Task: estimate the r²SCAN result for Cu3Au-type TiPt₃.
Answer: volume 15.1 Å³/atom
Experiment gives TiPt3 (Pm-3m) a volume of 14.80 Å³/atom (diffraction).

Q: What does r²SCAN give for TiAu₄ (No. 87)?
A: The volume is 17.0 Å³/atom.

Q: What does r²SCAN give for ScTi5N6 (C2/m)?
A: The volume is 9.7 Å³/atom.

Task: estimate the r²SCAN result for Mg₂BN₂Br (No. 166).
Answer: volume 14.3 Å³/atom